Task: estimate the PBE result for GdIr₄Sn₂ in I4/mcm, tetragonal.
Answer: maximum local magnetic moment 6.93 Bohr magnetons, magnetization 0.59 T, absolute value of the spin polarization at EF 1 % and energy advantage of parallel spin alignment over the best alternative arrangement 0.0 meV per magnetic atom

Measurements on ZrOS (P213) find a density of 4.87 g/cm³ (cubic).
Q: What does HSE06 give for cubic ZrOS?
A: The calculated minimum vertical gap between the valence and conduction bands is 4.26 eV, the calculated density is 5.00 g/cm3 and the decomposition energy (negative if stable) is -21 meV atom⁻¹.

Task: estimate the r2SCAN+rVV10 result for TlOBr in P4/nmm, tetragonal.
Answer: calculated energy band gap 0.00 eV

Experiment gives CuI (F-43m) a formation enthalpy of -67.8 kJ/mol (298.15 K).
Task: estimate the vdW-DF-cx result for CuI in Pm, monoclinic.
Answer: ΔHf -0.07 eV atom⁻¹

Task: estimate the r2SCAN+rVV10 result for LuZnScTe4 in Imma.
Answer: ΔHf -1.19 eV atom⁻¹

Experimentally, Al(OH)3 (phase not stated) has a formation enthalpy of -306.2 kcal/mol.
Task: estimate the r2SCAN+rVV10 result for Al(OH)₃ in Cm, monoclinic.
Answer: ΔHf -1.90 eV atom⁻¹

Q: What does r2SCAN give for Yb₃YMg₃Al in R-3m, rhombohedral?
A: The modulus of rigidity (G) is 29 GPa and the Young modulus is 70 GPa.

Q: What does r2SCAN+rVV10 give for CsRu2P2 in I4/mmm?
A: The ΔHf is -0.73 eV atom⁻¹.

Task: estimate the r2SCAN+rVV10 result for CsAu₃Tl₂As₂ in R-3m, rhombohedral.
Answer: modulus of rigidity (G) 6 GPa and Young modulus 17 GPa

Q: What does r2SCAN+rVV10 give for Tl₂BeGeTe₄ in I-42m, tetragonal?
A: The calculated density is 7.04 g/cm3, the decomposition energy (negative if stable) is 19 meV atom⁻¹ and the atomization energy per atom is 3.12 eV atom⁻¹.

Q: What does PBE give for Ti₃Be₃Al in Cmcm, orthorhombic?
A: The volume per atom is 13.4 A^3/atom.

Task: estimate the r2SCAN result for KZnN in P63/mmc.
Answer: volume per atom 16.4 A^3/atom

Q: What does r2SCAN give for Li₅ON in Imm2, orthorhombic?
A: The magnetization M is 0.00 μ_B/atom.

Task: estimate the HSE06 result for K₂UO₄ in I4/mmm, tetragonal.
Answer: calculated minimum vertical gap between the valence and conduction bands 4.10 eV

Task: estimate the r2SCAN+rVV10 result for AgCoS₂ in R3m, rhombohedral.
Answer: ΔHf -0.37 eV atom⁻¹

Task: estimate the r2SCAN result for VPt₂Zn in P4/mmm, tetragonal.
Answer: modulus of rigidity (G) 102.9 GPa and Young modulus 268 GPa

Task: estimate the HSE06 result for Hf₂TiN₄ in Fd-3m, cubic.
Answer: calculated energy band gap 1.66 eV

Task: estimate the optB86b-vdW result for TlF-I in P4/nmm, tetragonal.
Answer: magnetization M 0.00 μ_B/atom

In experiments on K2ZnF4 (I4/mmm), the volume is 15.42 Å³/atom (diffraction).
Q: What does r2SCAN+U give for K₂ZnF₄ in I-42m, tetragonal?
A: The volume per atom is 23.6 A^3/atom.

Q: What does r2SCAN give for Na₂AgBi in Cmcm, orthorhombic?
A: The magnetization M is 0.00 μ_B/atom.

Task: estimate the r2SCAN+U fit to orders, Monte Carlo result for RbPdCrF6 in Pnma.
Answer: Curie temperature from energy mapping 73 K

Task: estimate the r2SCAN result for Li₂ZrBr₆ in Fddd, orthorhombic.
Answer: ΔHf -1.68 eV atom⁻¹

Q: What does a learned potential, on a structure that the potential relaxed and DFT didn't give for LiCuGa₂ in F-43m, cubic?
A: The mean atomic volume of the structure optimised with a machine-learned potential and not with DFT is 14.21 A^3/atom, the MLFF formation energy E_form of the MLFF-optimised structure without DFT re-optimisation is -0.143 eV atom⁻¹ and the machine-learned force field energy above the hull of competing phases (MLFF-optimised geometry, not optimised by DFT) is 117 meV atom⁻¹.

Q: What does r2SCAN give for Li2BO2F in Pmc21?
A: The magnetization M is 0.00 μ_B/atom.